DFT results

Calculations on Cu3Mg(OH)6Cl2 (P-3m1) with Boltzmann equation in the hybrid HSE06+D3 yield a share of the lattice thermal conductivity that is tunnelling between modes at 300 K by the Boltzmann equation in HSE06 of 7.77 % and a mean width of the phonons, as a share of their frequency, at 300 K by the Boltzmann equation in HSE06 of 3.22 %.
Calculations on Mg2GeSe4 (Pnma) with r2SCAN's bands fitted to HSE06's (with spin-orbit coupling) yield a band gap of the bands used, in HSE06 with spin-orbit coupling of 2.30 eV.
Calculations on Cu2ZnGeTe2Se2 (C2) with Boltzmann equation in r2SCAN+rVV10 yield a share of the lattice thermal conductivity that is tunnelling between modes at 300 K by the Boltzmann equation in r2SCAN of 1.30 %, a ratio of the best direction's lattice thermal conductivity to the worst's at 300 K by the Boltzmann equation in r2SCAN of 1.13, a lattice thermal conductivity in its worst direction at 300 K by the Boltzmann equation in r2SCAN of 6.52 W/(m K), a mean width of the phonons, as a share of their frequency, at 300 K by the Boltzmann equation in r2SCAN of 1.63 % and a mean lattice thermal conductivity in r2SCAN with dispersion forces at 300 K of 6.99 W/(m K).
With r²SCAN, we obtain for BaMg2S3 (Immm) a lattice thermal conductivity in its best direction at 300 K by the Boltzmann equation in r2SCAN of 4.27 W/(m K).
With r²SCAN, we obtain for Fe4CoAl2(10-14) (R-3m) a surface energy of 2.36 J/m².
Calculations on HfGe2O6 (P42/mnm) (temperature: 300) with Boltzmann equation in PET-MAD, on a structure that the potential relaxed and DFT didn't yield a mean lattice thermal conductivity at 300 K by the Boltzmann equation in a learned potential of 13.08 W/(m K), a lattice thermal conductivity in its best direction at 300 K by the Boltzmann equation in a learned potential of 15.07 W/(m K), a lattice thermal conductivity in its worst direction at 300 K by the Boltzmann equation in a learned potential of 12.09 W/(m K), a ratio of the best direction's lattice thermal conductivity to the worst's at 300 K by the Boltzmann equation in a learned potential of 1.25, a mean lattice thermal conductivity with one isotope of each element at 300 K by the Boltzmann equation in a learned potential of 13.26 W/(m K) and a mean width of the phonons, as a share of their frequency, at 300 K by the Boltzmann equation in a learned potential of 1.48 %.
With r²SCAN, we obtain for BeCdGe2As4 (I-4) a bulk modulus of 68 GPa.
With r²SCAN, we obtain for Sc3GaS (Pnma) a bulk modulus of 83 GPa.
Calculations on Sr2PdGa3 (P6/mmm) with r²SCAN yield a density of 5.33 g/cm³, an energy above competing phases of 67 meV/atom, a cohesive energy of 3.30 eV/atom and a states at Fermi level of 0.70 per eV per atom.
With r2SCAN+rVV10, we obtain for Cu2CdSnTe2Se2(001) (Fmm2) a surface energy of 0.40 J/m².
Calculations on Mg4Ni (I4/m) with r2SCAN+rVV10 yield a mean ε2 of the transitions between bands from 800 to 2500 nm of 47.1, a mean absorption of a small sphere in water from 700 to 1350 nm of 3.9 μm² per μm³ and a mean absorption of a small sphere in water from 400 to 700 nm of 9.9 μm² per μm³.
With r²SCAN, we obtain for Dy3CS2 (C2/m) (spin-orbit: if heavy) a logarithmic mean energy of the phonons that couple in r2SCAN, with any correction for spin-orbit coupling of 21.0 meV and a product of λ and the phonons' mean square energy of 313 meV².
With rev-vdW-DF2, we obtain for AuSCl (P21/c) a density of 5.88 g/cm³ and an energy above competing phases of 12 meV/atom.
Calculations on YRu2O6 (P-31m) with r2SCAN+DMFT at 600 K with no U on the anions, paramagnetic, from the conductivity under 0.5 eV (remark: as a metal, which may be false) yield a plasma energy of the conductivity under 0.5 eV by DMFT of 2.45 eV.
Calculations on Gd6TeO12 (R-3) with r2SCAN, with HSE06's ε∞ yield a static dielectric constant of 14.9.
With r²SCAN, we obtain for RbCu2TaSe4 (Ama2) an electronic permittivity by r2SCAN of 5.45.
Calculations on MgNb2O6 (P42/mnm) with HSE yield a computed band gap of 3.58 eV. In experiments on MgNb2O6 (Pbcn), the optical gap is 4.2 eV (single crystal, 15 K, optical absorption edge).
Calculations on rutile GeO2 with r²SCAN yield an electronic permittivity of 4.03, a lowest optical vibration at Γ of 170 cm⁻¹, a highest vibration at Γ, with the longitudinal shift of 849 cm⁻¹ and a mean frequency of the polar vibrations of 352 cm⁻¹. Experiment gives it an electronic permittivity of 4.4 (along c).
With r2SCAN, from the optical spectrum, we obtain for Ruddlesden-Popper Ba2RuO4 a plasma energy of the free electrons of 1.23 eV.
Calculations on hexagonal delafossite YCuO2 with r2SCANh yield an electronic permittivity of 4.31, a lowest optical vibration at Γ of 39 cm⁻¹ and a highest vibration at Γ, with the longitudinal shift of 741 cm⁻¹.
Calculations on SrZrO3 (Cmcm) with r2SCAN+rVV10 yield a formation energy of -3.65 eV per atom. When SrZrO3 (Pnma) is measured, the formation enthalpy is -1767.3 kJ/mol, or -3.6634 eV/atom (298 K).
With r²SCAN, we obtain for MgZnS2 (Pna21) a bulk modulus of 68 GPa.
With r²SCAN, we obtain for Cd3BeS4 (I-42m) a volume of 22.1 Å³ per atom.
With r2SCAN+rVV10, we obtain for Lu4S3 (R-3m) a net magnetic moment of 0.00 μB per atom.